CeMo2O8 (P-3m1) / r2SCAN+rVV10 / bulk modulus 40 GPa
Mg2Cr2VO2(PO4)3 (P1) / r2SCAN+U / bulk modulus 147 GPa
ZrNb2C3 (P63/mmc) / DFT-r2SCAN / calculated density 7.22 g/cm³ / ΔE vs. competing phases 102 meV atom⁻¹ / cohesive energy of the solid 7.57 eV per atom / DOS at EF 0.29 per eV per atom
YZr2N3 (P4/nmm) / DFT-r2SCAN / magnetic moment 0.00 μB per atom
Sr2SiB2O7 (P-421m) / DFT-r2SCAN / static relative permittivity 9.6
Cu3Au3Ta2Se8 (R3m) / DFT-HSE06 / computed bandgap 2.43 eV
PtAuTe4 (P-3m1), element: Au / r2SCAN+rVV10 / ¹⁹⁷Au Mössbauer quadrupole splitting ΔEQ 0.45 mm/s
CoF2 (Pa-3) / DFT-r2SCAN / maximum magnetic moment on an individual atom 2.62 μ_B / μ0M 0.00 T / energy gain of the FM state over the most stable alternative spin configuration -24 meV per magnetic atom [expt.: CoF2 (rutile, P42/mnm): ordered moment 2.57 μB (powder, for Co, neutron diffraction)]